Calculated properties

compound	space group	system	observed	method	remark	result
NSc6	No. 162	lattice fixed to that of Sc6O	-	TASK	-	density of electronic states g(E) within roughly 0.2 eV on either side of the Fermi level 1.421 states/eV per atom
AuFeNi2	No. 166	+1.5% (0001) biaxial strain	-	LDA	-	density of electronic states g(E) within roughly 0.2 eV on either side of the Fermi level 1.004 states/eV per atom; ⟨v_F⟩ 3.203 10⁵ m/s; spin polarization P close to the Fermi level -67.14 %; max. atomic spin moment m_s 2.825 μ_B
Ba2IrO4	No. 139	-	-	rVV10	-	density of electronic states g(E) within roughly 0.2 eV on either side of the Fermi level 0.534 states/eV per atom
MnPtAg2	P4/mmm	at 2.5 GPa	-	BEEF-vdW	-	density of electronic states g(E) within roughly 0.2 eV on either side of the Fermi level 0.380 states/eV per atom; ⟨v_F⟩ 5.408 10⁵ m/s; spin polarization P close to the Fermi level -35.52 %; max. atomic spin moment m_s 4.168 μ_B
orthorhombic SnTi3	-	-1.5% (001) biaxial strain	-	LDA	-	density of electronic states g(E) within roughly 0.2 eV on either side of the Fermi level 0.976 states/eV per atom
Ir3Rh	No. 139	-	-	r²SCAN	-	density of electronic states g(E) within roughly 0.2 eV on either side of the Fermi level 0.984 states/eV per atom; ⟨v_F⟩ 5.678 10⁵ m/s
Fe3GeO4	No. 121	-	-	OFR2	not the ground state	density of electronic states g(E) within roughly 0.2 eV on either side of the Fermi level 0.478 states/eV per atom; spin polarization P close to the Fermi level -100 %; max. atomic spin moment m_s 3.629 μ_B
CuPdV2	No. 123	-	-	HSEsol	-	density of electronic states g(E) within roughly 0.2 eV on either side of the Fermi level 0.568 states/eV per atom; ⟨v_F⟩ 4.411 10⁵ m/s; shear modulus (VRH average) 78.64 GPa; Young's modulus (Voigt–Reuss–Hill average) 210.4 GPa; elastic modulus C11 271.0 GPa; elastic modulus C12 239.8 GPa
CuK2	No. 191	-	-	WC	-	density of electronic states g(E) within roughly 0.2 eV on either side of the Fermi level 0.382 states/eV per atom; ⟨v_F⟩ 6.493 10⁵ m/s
ordered TiIn0.8Ga0.2	No. 123	-3% uniaxial deformation along [110]	-	PBEsol	-	density of electronic states g(E) within roughly 0.2 eV on either side of the Fermi level 0.805 states/eV per atom; strain-induced change in total energy 5.348 meV/atom; uniaxial stress σ (positive in tension) -3.023 GPa
Fe6GaSn	P-6m2	on the lattice of Fe6GaGe	-	N12	-	density of electronic states g(E) within roughly 0.2 eV on either side of the Fermi level 0.695 states/eV per atom; spin polarization P close to the Fermi level -7.50 %; max. atomic spin moment m_s 2.034 μ_B
Rb2MnH4	I4/mmm	-	-	PBEsol	not the ground state	density of electronic states g(E) within roughly 0.2 eV on either side of the Fermi level 0.466 states/eV per atom; spin polarization P close to the Fermi level -44.93 %; elastic modulus C11 34.65 GPa; elastic modulus C12 11.47 GPa; elastic modulus C13 8.07 GPa; elastic modulus C33 0.72 GPa
Hf7Mo	No. 139	lattice fixed to that of Ta7Mo	-	PBEsol	-	density of electronic states g(E) within roughly 0.2 eV on either side of the Fermi level 1.232 states/eV per atom
LiPt2Ti	No. 123	-	-	LDA	-	density of electronic states g(E) within roughly 0.2 eV on either side of the Fermi level 0.564 states/eV per atom; ⟨v_F⟩ 4.101 10⁵ m/s
MnMoO6Sr2	No. 87	-	MnMoO6Sr2 (P21/c): ordered moment = 4.17 μB (for Mn, 1.8 K, neutron powder diffraction)	AM05+SOC	doubtful	density of electronic states g(E) within roughly 0.2 eV on either side of the Fermi level 0.317 states/eV per atom; max. atomic spin moment m_s 2.389 μ_B; maximum on-site orbital magnetic moment (absolute value) 0.037 μ_B
Mg2NbO3	No. 164	-	-	PBEsol	-	density of electronic states g(E) within roughly 0.2 eV on either side of the Fermi level 0.164 states/eV per atom
Al4Cr3	No. 139	-1.6% (001) biaxial strain	-	SCAN	-	density of electronic states g(E) within roughly 0.2 eV on either side of the Fermi level 0.323 states/eV per atom; spin polarization P close to the Fermi level -16.11 %; max. atomic spin moment m_s 2.275 μ_B; strain-induced change in total energy 5.662 meV/atom; avg. in-plane stress (+ = tension) -4.499 GPa
CoCuLa2Si4	No. 38	-	-	revTPSS	-	density of electronic states g(E) within roughly 0.2 eV on either side of the Fermi level 0.439 states/eV per atom
Co4NbRu2Ta	No. 25	-	-	PBEsol	-	density of electronic states g(E) within roughly 0.2 eV on either side of the Fermi level 1.069 states/eV per atom
Cu2Ga3Ti3	No. 189	-	-	MS1	-	density of electronic states g(E) within roughly 0.2 eV on either side of the Fermi level 0.699 states/eV per atom
C4Hf2TiW	No. 12	-	-	LAK	-	density of electronic states g(E) within roughly 0.2 eV on either side of the Fermi level 0.287 states/eV per atom
Pt2Te6V	No. 164	-	-	TPSS	-	density of electronic states g(E) within roughly 0.2 eV on either side of the Fermi level 0.499 states/eV per atom; spin polarization P close to the Fermi level 62.03 %; max. atomic spin moment m_s 1.860 μ_B
Hf3Te2	No. 139	+2.25% uniaxial deformation along [100]	-	r²SCAN	-	density of electronic states g(E) within roughly 0.2 eV on either side of the Fermi level 0.400 states/eV per atom
Ti5WCo4	P4/mmm	at 10 GPa	-	r²SCAN	-	density of electronic states g(E) within roughly 0.2 eV on either side of the Fermi level 0.942 states/eV per atom